Computed values

| Formula | Space group | System | lab value | Method | Remark | Result |
|---|---|---|---|---|---|---|
| PbSb2O6-type calcium metaantimonate | - | - | - | MACE-MPA-0 (machine-learned potential) | - | formation energy from the elements -2.09 eV atom⁻¹ |
| ordered Ni3Ge0.5Si0.5 | P4/mmm | Al substitutional on Ni (next to 8 Ni and 4 Si), doped with 4.17% aluminum | - | PBEsol | - | mean density of states in a window of roughly ±0.4 eV centred on E_F 0.504 states/eV per atom |
| Cr3Si-type triniobium aluminide | - | neutral vacant Nb site, calculated in a cell of 32 atoms | - | r2SCAN | - | average outward relaxation of the first-neighbor shell around the defect 0.021 Å; largest displacement of a host atom 0.159 Å |
| ordered InSe0.5S0.5 | P6_3mc | - | - | LDA | - | computed direct gap E_g,dir 0.351 eV |
| HfSnSe2Te2 | Pm | - | - | PBE+D3(BJ) | - | cell volume per atom 28.4 Å^3/atom |
| (1 1 0) zincblende aluminium arsenide surface | F-43m | 6.1-Å-thick slab | - | PBE | - | surface energy γ 0.76 J/m² |
| (1 1 0) c-boron monoarsenide surface | - | 6.7-Å-thick slab | BAs (cubic, F-43m): band gap 2.1 eV (single crystal, (110) face, approximate, interior of cleaved surface, p-type, possible tip-induced band bending, scanning tunnelling spectroscopy) | HSE06@PBE | - | computed energy band gap 1.19 eV |
| Cd2Zn3Te5 | I-4m2 | - | Cd0.4Zn0.6Te (alloy, zinc blende, F-43m): optical gap 1.7 eV (film, direct; thermally evaporated, annealed at 400 C in Ar, UV-VIS-NIR spectroscopy) | LDA | - | computed largest spacing between adjacent energy levels near the Fermi level 0.970 eV; computed E_gap (HOMO-LUMO) 0.970 eV |
| cadmium(II) telluride | R3m | biaxially strained by +1% in the (111) plane | unstrained CdTe (F-43m): band gap 1.5 eV (bulk) | PBE | - | computed largest spacing between adjacent energy levels near the Fermi level 0.620 eV; computed E_gap (HOMO-LUMO) 0.620 eV |
| ordered Mg0.5Zn0.5O | R-3m | neutral Mg-on-Zn antisite, calculated in a cell of 28 atoms | Mg0.5Zn0.5O (alloy, P63mc): band gap 4.5 eV (film) | PBE0@PBE | - | computed largest spacing between adjacent energy levels near the Fermi level 5.364 eV; computed E_gap (HOMO-LUMO) 5.364 eV |
| AsPS3 | P2_1/c | 2D sheet, 4-layer-thick film | - | r2SCAN+D4 | - | valence band maximum below the vacuum level 5.85 eV |
| (1 1 0) Ni3Sn4 surface | C2/m | 11.4-Å-thick slab | - | optB88-vdW | - | surface energy γ 1.23 J/m² |
| ordered GeS0.5Se0.5 | - | 2D sheet | - | HSE06 | - | computed largest spacing between adjacent energy levels near the Fermi level 1.859 eV; computed E_gap (HOMO-LUMO) 1.859 eV |
| Ta2O5 | Pbam | As substituting for O (site 1 of 3), 1 in 20 | - | PBE | doubtful: it includes the strain energy of another functional's geometry | energy of substitution 5.33 eV |
| TiMoN2 | P-6m2 | - | - | PET-OMAD-S (machine-learned potential) | without LO-TO splitting | highest optical phonon frequency at Γ 649 cm⁻¹ |
| ordered Hf0.6Zr0.4N | C2/m | - | - | PBE | - | cell length a 10.71 Å; unit cell dimension b 3.221 Å; lattice parameter c 7.921 Å; crystallographic density D_x 11.01 g/cm^3; average nearest-neighbour interatomic distance 2.262 Å; conventional unit cell angle β 119.6 ° |
| (11-20) gallium sesquisulfide surface | R-3c | 6.2-Å-thick slab | - | r2SCAN+D3(BJ) | - | CBM depth below vacuum 4.91 eV |
| (0 0 1) B1 magnesium selenide surface | - | 10.9-Å-thick slab | - | PBE | - | valence band maximum below the vacuum level 5.51 eV |
| ordered Sn0.75Ge0.25O | I4mm | - | - | TPSS | doubtful | harmonic mean of the directional hole effective masses 1.492 m_0 |
| (11-20) CdZnSeTe surface | R3m | 8.6-Å-thick slab | - | PBEsol | - | valence band maximum below the vacuum level 5.47 eV |
| CdHgSSe | R3m | Bi substitutional on Cd, sublattice concentration 1/7 | - | PET-OMat-S+D3(BJ) (machine-learned potential) | - | energy of substitution 1.17 eV |
| (0 0 1) W2Re surface | Fmmm | 19.9-Å-thick slab | - | PBE | - | mean density of states in a window of roughly ±0.2 eV centred on E_F 0.845 states/eV per atom |
| (0 1 0) Ti2TaMo3 surface | Cmmm | 9.2-Å-thick slab | - | PBEsol | - | average nearest-neighbour interatomic distance 2.667 Å; slab thickness between the outermost nuclei 6.939 Å; smallest interatomic separation 2.649 Å |
| CaSiGe | R3m | - | - | PBEsol | - | cell volume per atom 22.8 Å^3/atom |
| (1 0 0) TiMoN surface | Imma | 6.2-Å-thick slab | - | r2SCAN | - | mean density of states in a window of roughly ±0.2 eV centred on E_F 0.666 states/eV per atom |
| (10-11) LuInO3 surface | R-3 | 9.2-Å-thick slab | - | HSE06@PBE | - | CBM depth below vacuum 3.09 eV |
| wurtzite aluminium phosphide | - | - | AlP (F-43m): density 2.424 g/cm³ | r2SCAN | - | cell length a 3.862 Å; lattice parameter c 6.346 Å; crystallographic density D_x 2.348 g/cm^3; average nearest-neighbour interatomic distance 2.367 Å; smallest interatomic separation 2.367 Å |
| (1 1 0) ordered CuIn0.5Al1.5 surface | Fmm2 | 8.6-Å-thick slab | - | PBEsol+D3(BJ) | doubtful: it includes the strain energy of another functional's geometry | surface energy γ 1.60 J/m² |
| (11-20) GaAlNP surface | P3m1 | 5.2-Å-thick slab | - | HSEsol | - | valence band maximum below the vacuum level 5.90 eV |
| (0 1 0) iridium ditelluride surface | C2/m | 4.0-Å-thick slab | - | PBE | - | mean density of states in a window of roughly ±0.2 eV centred on E_F 0.631 states/eV per atom |
| (1 0 1) ordered Cs0.5K0.5 surface | P4/mmm | 11.7-Å-thick slab | - | MS2 | - | vacuum work function 2.20 eV |
| Ta3SiC4 | P-43m | neutral Si vacancy, 32-atom cell | - | PBEsol | - | mean density of states in a window of roughly ±0.4 eV centred on E_F 0.471 states/eV per atom |